DFT results

HfZrVS6 (space group R3), neutral V-on-Hf antisite, 36-atom cell
functional: rVV10
average DOS within approximately ±0.4 eV of the Fermi level: 0.440 states/eV per atom
electron spin polarization in an energy window around E_F: 81.03 %
M_tot per cell: 5.001 Bohr magnetons
largest local spin magnetic moment μ_spin: 1.317 Bohr magnetons

Hf3VAl2C2 (space group P3m1), (11-20) surface, 4.7 Å film
functional: r2SCAN
average DOS within approximately ±0.2 eV of the Fermi level: 0.719 states/eV per atom

Pd13 Te3 (space group Fd-3m)
functional: r2SCAN
average DOS within approximately ±0.4 eV of the Fermi level: 0.546 states/eV per atom

Nb1 Se1 (space group P-6m2)
functional: PBEsol
incompressibility: 167 GPa

Mg1 N1 Zr2(11-20) slab (space group R3m), 9.8-Å-thick slab
functional: PBEsol
work function: 3.15 eV

Fe3 Ni7 (space group C2/m)
functional: r2SCAN
atomic volume: 10.9 A^3/atom

Ba3 In2 O6 (space group I4/mmm)
functional: HSE06
calculated band-gap energy: 2.11 eV
measured: band gap = 2.8 eV (tetragonal, powder)

Al1 Bi1 Pt2 Zr2 (space group I-42d)
functional: r2SCAN
atomic volume: 21.4 A^3/atom